Crystal & Space group & System & Method & Remark & Result & experimental value \\
\hline
In6Al2N7As & Cm & Mg substituting for In (site 5 of 6), 1 in 12 & LDA & - & density of states within about 0.4 eV of the Fermi energy 0.042 states/eV per atom & - \\
VWN2 & Imm2 & (100) surface, 4.2 Å film & PBE & - & density of states within about 0.2 eV of the Fermi energy 0.923 states/eV per atom & - \\
ZrTiSi$_4$ & F222 & - & r2SCAN & doubtful: it includes the strain energy of another functional's geometry & formation energy -0.48 eV/atom & - \\
NbW$_2$MoS$_8$ & P-6m2 & Sb dopant on a S site (SbS) (site 4 of 4), 12.5% Sb doping & r²SCAN+D3(BJ) & doubtful & density of states within about 0.4 eV of the Fermi energy 0.110 states/eV per atom & - \\
Sb$_4$Se$_3$Te$_3$ & Pm & - & PET-OMAD-S+D3(BJ) (machine-learned potential) & - & formation energy -0.15 eV/atom & - \\
(100)-oriented Y$_3$Ag$_2$ surface & P4/mbm & 4.2 Å thin film & MACE-MPA-0 (machine-learned potential) & - & surface formation energy 0.95 J/m^2 & - \\
(11-20)-oriented hexagonal ZnTe surface & P6$_3$mc & 4.4 Å thin film & PBE & - & calculated minimum direct band gap 2.695 eV & ZnTe (P63mc): optical gap = 3.13 eV (nanostructure, 1.5 nm, (11-20) face, UV-Vis absorption) \\
θ-Al2O3 & C2/m & (001) surface, 21.7 Å film & PBE+D3 & - & ionization potential (IP) 6.53 eV & - \\
(11-20)-oriented IrCu surface & P-6m2 & 5.3 Å thin film & LDA & - & workfunction 5.36 eV & - \\
Hg4ZnSeTe4 & R3m & - & PBEsol & - & cell volume per atom 32.0 Å3/atom & - \\
(010)-oriented Au$_2$O$_3$ surface & Fdd2 & 6.4 Å thin film & PBEsol & - & electron affinity 6.43 eV & - \\
1T-HfSe2 & P-3m1 & sheet, 1 layer & HSE06@PBE & - & calculated minimum direct band gap 2.421 eV & bulk HfSe2 (1T, P-3m1): smallest direct gap = 2.02 eV (reflectivity) \\
(11-20)-oriented Al$_3$P$_2$As surface & P3m1 & 3.9 Å thin film & LDA & - & electron affinity 4.01 eV & - \\
Al$_3$PSb$_2$ & Cm & As dopant on a P site (AsP), 1 out of 5 & PBE0 & - & calculated largest spacing between adjacent energy levels near the Fermi level 2.399 eV; calculated energy separation between the highest filled and lowest empty states 2.399 eV & - \\
Pb$_4$SiGe & P4/mmm & - & PBEsol & - & density of states within about 0.4 eV of the Fermi energy 0.395 states/eV per atom & - \\
(11-20)-oriented SnGe$_2$SeTe$_2$ surface & P3m1 & 4.2 Å thin film & r2SCAN & - & ionization potential (IP) 5.00 eV & - \\